Simulation summary

Ru2ZnB (space group P-6m2)
functional: r²SCAN
magnetic moment: 0.00 μB per atom

V2Mn5Co2Al3 (space group I4mm)
functional: r²SCAN
magnetic moment: 0.28 μB per atom

In3Ga (space group P4/mmm)
functional: r²SCAN
density: 7.08 g/cm³
cohesive energy: 2.45 eV/atom
states at Fermi level: 0.389 per eV per atom

H4BN (space group Amm2)
functional: r2SCAN+rVV10
magnetic moment: 0.00 μB per atom

LiNi2P2 (space group I4/mmm)
functional: r²SCAN
volume: 12.7 Å³ per atom
expt.: volume 13.04 Å³/atom (diffraction)

CsSnBi (space group Imm2), temperature: 300
functional: r²SCAN
lattice thermal conductivity along c at 300 K by the Boltzmann equation in r2SCAN: 0.25 W/(m K)

TlCu3In6SiTe13 (space group P1)
functional: r2SCAN+rVV10
formation energy: -0.32 eV per atom

CsCdP (space group P4/nmm), temperature: 300
functional: Boltzmann equation in PET-MAD, on a structure that the potential relaxed and DFT didn't
mean lattice thermal conductivity at 300 K by the Boltzmann equation in a learned potential: 2.00 W/(m K)
lattice thermal conductivity in its best direction at 300 K by the Boltzmann equation in a learned potential: 2.55 W/(m K)
lattice thermal conductivity in its worst direction at 300 K by the Boltzmann equation in a learned potential: 0.92 W/(m K)
ratio of the best direction's lattice thermal conductivity to the worst's at 300 K by the Boltzmann equation in a learned potential: 2.77
mean lattice thermal conductivity with one isotope of each element at 300 K by the Boltzmann equation in a learned potential: 2.02 W/(m K)
mean width of the phonons, as a share of their frequency, at 300 K by the Boltzmann equation in a learned potential: 2.29 %